Calculated properties

[r²SCAN+rVV10] monoclinic Cu3Ga3Se2Te4 [C2, No. 5]: formation enthalpy = -0.38 eV atom⁻¹
[r2SCAN] orthorhombic AgSe3Y4 [Cmmm, No. 65]: formation enthalpy = -1.57 eV atom⁻¹
[r2SCAN] orthorhombic Al2CoHf [Cmcm, No. 63]: formation enthalpy = -0.52 eV atom⁻¹
[PBEsol] tetragonal Pt2Si [I4/mmm, No. 139]: formation enthalpy = -0.75 eV atom⁻¹; vs observed: formation enthalpy -190 kJ/mol (298.15 K, calorimetry)